Simulation summary

CaIrO3-type Ga₂O₃
functional: PBE+D4
remark: doubtful: it includes the strain energy of another functional's geometry
ΔE_f: -1.67 eV atom⁻¹
experimental value: Ga2O3 (monoclinic, C2/m): formation enthalpy = -1089.1 kJ/mol (298 K)

PtCo2NiSi8 [R3m]
functional: PBEsol
remark: doubtful: it includes the strain energy of another functional's geometry
ΔE_f: -0.52 eV atom⁻¹

tetragonal TlLi₂CuO₂ [I4mm]
functional: MACE-MPA-0 (machine-learned potential)
ΔE_f: -1.25 eV atom⁻¹

V2Sb2Fe2O9 [P21/c]
functional: PBE+U
ΔE_f: -1.96 eV atom⁻¹

orthorhombic TiPtNi₂Si₈ [Cmmm]
functional: PET-OMat-S (machine-learned potential)
ΔE_f: -0.28 eV atom⁻¹

tetragonal CsCuTiN₂ [P4̄m2]
functional: PET-MAD-S 1.6 (machine-learned potential)
ΔE_f: -0.67 eV atom⁻¹

monoclinic SnGeBi₄S₈ [C2/m]
functional: RPBE
remark: doubtful: it includes the strain energy of another functional's geometry
ΔE_f: -0.25 eV atom⁻¹

trigonal InB₂N₂P [P3m1]
functional: r2SCAN
ΔE_f: -0.01 eV atom⁻¹

orthorhombic TeO₂ [P2₁2₁2₁]
functional: SCAN
remark: doubtful: it includes the strain energy of another functional's geometry
ΔE_f: -1.15 eV atom⁻¹
experimental value: TeO2 (P41212): formation enthalpy = -77.58 kcal/mol, or -1.121 eV/atom (291 K)

monoclinic CoPt₃Ge₄ [Pm]
functional: PBEsol
remark: doubtful: it includes the strain energy of another functional's geometry
ΔE_f: -0.46 eV atom⁻¹

orthorhombic LiTaO₃ [Cmcm]
functional: PBE
ΔE_f: -2.54 eV atom⁻¹
experimental value: LiTaO3 (rhombohedral, R3c): formation enthalpy = -1416 kJ/mol (powder, 298 K, oxide melt solution calorimetry with thermochemical cycle)

orthorhombic NiGe [Pnma]
functional: SevenNet-l3i5 (machine-learned potential)
ΔE_f: -0.32 eV atom⁻¹